DFT results

Calculations on Al₂NbTi₃C₂ (space group P3̄m1, #164) (P3̄m1 chemical order, 17% hetero-pairs) with SevenNet-l3i5 (machine-learned potential) yield a volume of 14.2 Å³/atom. Calculations on Cs5Cd2As3 (space group I4/mmm) with HSE06 yield a calculated band gap of 0.00 eV. With PBE, we obtain for ordered SrZr₀.₅Ti₀.₅O₃ (space group I4/m, #87) a formation energy of -3.20 eV/atom. With rSCAN, we obtain for thortveitite-type In₂Ge₂O₇ (at 12 GPa) a calculated smallest direct gap of 2.936 eV. Experimentally, In2Ge2O7 (C2/m) at ambient pressure has a band gap of 4.43 eV. With PET-MAD-S 1.6 (machine-learned potential), we obtain for SnCs₂F₆ (space group Fm3̄m, #225) a volume of 21.3 Å³/atom. Calculations on Co₃W (space group Pm3̄m, #221) with PBEsol yield a net magnetic moment of 0.14 μB/atom. Calculations on Y₂GaBP₄ (space group Pm, #6) with PET-MAD-S 1.6 (machine-learned potential) yield a bulk modulus of 85 GPa. With PBE+D3(BJ), we obtain for ordered In₀.₇₅Ga₀.₂₅Te₀.₂₅Se₀.₇₅ (space group P3m1, #156) (-1% uniaxial strain parallel to [112̄0]) a volume of 29.2 Å³/atom. Calculations on InAs (space group Pa3̄, #205) with HSEsol yield a calculated band gap of 0.00 eV. When InAs (zincblende, F-43m) is measured, the band gap is 0.35 eV (300 K). Calculations on AlTi (space group P4/nmm, #129) with PBEsol yield a lattice constant a of 2.928 Å, a lattice constant c of 7.505 Å, a density of 3.862 g/cm³, a mean distance to the nearest neighbour of 2.754 Å, a shortest distance from Ti to its first shell of neighbours of 2.754 Å and a longest distance from Ti to its first shell of neighbours of 2.928 Å. As measured, AlTi (P4/mmm) has a density of 3.8 g/cm³ (stoichiometric binary). With PBE, we obtain for TaScO₄ (space group Cmc2₁, #36) (+1.2% uniaxial strain parallel to [100]) an energy relative to the unstrained cell of 0.864 meV/atom and a uniaxial stress, positive in tension of 2.026 GPa. Calculations on Li₂S (space group Fm3̄m, #225) with PBE+D3(BJ) (remark: without LO-TO splitting) yield a highest zone-center phonon frequency of 407 cm-1. Measurements on it find a highest zone-centre phonon of 373 cm⁻¹ (powder, Raman spectroscopy).